DFT results

Formula	Symmetry	Case	Theory	Remark	Result	measured
CaAl$_2$Se$_4$ (calcium aluminum selenide)	No. 164	element: Se	r²SCAN+rVV10	-	energy of a vacancy of Se in a face 4.16 eV	-
Pt$_3$Pb$_2$Te$_2$ (platinum lead telluride)	No. 166	-	r2SCAN meta-GGA	-	energy of formation -0.3 eV per atom	-
FeAsO$_4$	No. 63	-	r²SCAN+U	-	energy of formation -1.5 eV per atom	FeAsO4 (P21/c): formation enthalpy -899 kJ/mol, or -1.553 eV/atom (298.15 K, calorimetry)
Sc8Hf7WN16	R-3m	(10-14) surface	the study of adsorption in HSE06 (starting from r²SCAN's structures)	-	adsorption energy of H by HSE06 -0.62 eV; adsorption energy of N by HSE06 -0.96 eV; adsorption energy of H less that of N by HSE06 0.34 eV	-
GeTe$_2$	No. 186	-	r²SCAN+rVV10	-	density 6.67 g/cm³; energy above competing phases 117 meV/atom; cohesive energy 2.95 eV/atom; states at Fermi level 0.50 per eV per atom	-
HgZn2Si3As6	Pna21	(210) surface	r2SCAN meta-GGA	may be polar	surface energy 0.6 J/m²	-
intermetallic Ta$_7$Fe$_6$	No. 166	-	r2SCAN meta-GGA	-	density 13.80 g/cm³; energy above competing phases -6 meV/atom; cohesive energy 6.53 eV/atom; states at Fermi level 0.72 per eV per atom	-
SrSc$_2$Hf$_2$N$_5$ (strontium scandium hafnium nitride)	No. 8	-	a learned potential, on a structure that the potential relaxed and DFT didn't	-	volume by a learned potential, on a structure that it relaxed and DFT didn't 12.47 Å³ per atom; formation energy by a learned potential, on a structure that it relaxed and DFT didn't -1.781 eV per atom; energy above rivals by a learned potential, on a structure that it relaxed and DFT didn't 102 meV per atom	-
Ru$_8$Ca$_4$SrBaSi$_8$	No. 123	-	r2SCAN meta-GGA	-	net moment 0.0 μB per atom	-
LiNd3CuHf(SO4)4(TeO3)4	P1	-	r²SCAN+U	-	shear modulus 20 GPa; Young's modulus 52 GPa	-
Pb29TeSe30	P4/m	-	HSEsol	-	net moment 0.0 μB per atom	-
CsSc$_6$Te$_8$ (cesium scandium telluride)	No. 147	-	r2SCAN meta-GGA	-	energy of formation -1.4 eV per atom	-
Cu$_2$WO$_4$ (copper tungsten oxide)	No. 15	-	HSE06 hybrid DFT	-	calculated least direct gap 2.95 eV	Cu2WO4 (P1): band gap 1.97 eV (powder, diffuse reflectance)
Al4AsP3	P63mc	(20-23) surface	r²SCAN+rVV10	-	surface energy 1.2 J/m²	-
PdInGa	F-43m	-	r2SCAN meta-GGA	-	bulk modulus 98 GPa	-
Cs$_2$SiAs$_2$	No. 132	-	HSEsol	-	calculated band gap 1.5 eV	-
CdCu$_2$GeTe$_3$Se	No. 8	-	HSE06+D3	-	energy of formation -0.3 eV per atom	-
Sr$_3$LuB$_3$O$_9$	No. 1	-	HSE06 hybrid DFT	-	calculated band gap 5.9 eV	-
Ti25Mo5N29	P4	-	r2SCAN meta-GGA	-	density 6.06 g/cm³; energy above competing phases 13 meV/atom; cohesive energy 6.52 eV/atom; states at Fermi level 0.42 per eV per atom	-
PbInTlHf$_4$B$_2$N	No. 160	-	r2SCAN meta-GGA	-	net moment 0.0 μB per atom	-
Ge2NF	I-42d	-	r2SCAN meta-GGA	-	density 5.62 g/cm³; energy above competing phases 734 meV/atom; cohesive energy 3.51 eV/atom; states at Fermi level 0.16 per eV per atom	-
GeSi7C8	P3m1	-	r2SCAN meta-GGA	-	density 3.60 g/cm³; energy above competing phases 54 meV/atom; cohesive energy 6.30 eV/atom	-
AsTeS$_2$	No. 1	As-site Ge	r²SCAN+rVV10, against HSE06's band edges	-	defect's deepest level, from the nearer band edge 0.61 eV; defect's donor level, below the conduction-band bottom 0.98 eV; defect's acceptor level, above the valence-band top 0.61 eV; defect's classical barrier to capture 0.10 eV; peak energy of the acceptor's emission 0.43 eV	-
(113)-oriented ordered In$_{0.5}$Al$_{0.5}$Sb surface	No. 115	-	r²SCAN+rVV10	-	surface energy 0.7 J/m²	-
ZrVGe (zirconium vanadium germanide)	No. 129	-	r2SCAN meta-GGA	-	net moment 0.0 μB per atom	-
beta-VLi$_3$O$_4$	-	-	G0W0@r²SCAN	-	calculated least direct gap by G0W0 with spin-orbit coupling 7.05 eV; calculated excess of the least direct gap over the band gap by G0W0 with spin-orbit coupling 0.06 eV	-
GeVO$_4$	No. 65	-	r2SCAN meta-GGA	-	shear modulus 146 GPa; Young's modulus 368 GPa	-
Y2RuIr	Fm-3m	(110) surface	r2SCAN meta-GGA	-	work function 3.7 eV	-
AcLaB$_4$C$_2$	No. 166	-	r2SCAN meta-GGA	-	volume 14 Å³ per atom	-
CrRe$_3$N$_2$ (chromium rhenium nitride)	No. 38	-	r2SCAN meta-GGA	-	volume 11 Å³ per atom	-
(11$\bar{2}$0)-oriented intermetallic CaPd$_5$ surface	No. 191	-	r2SCAN meta-GGA	-	work function 4.4 eV	-
V$_2$Nb$_3$Ge$_3$C	No. 193	-	r²SCAN+rVV10	-	largest atomic moment 1.15 μB; magnetisation 0.00 T; size of the spin polarisation at Fermi level 0.00 %; lead of parallel spins over the best other order -26 meV per magnetic atom	-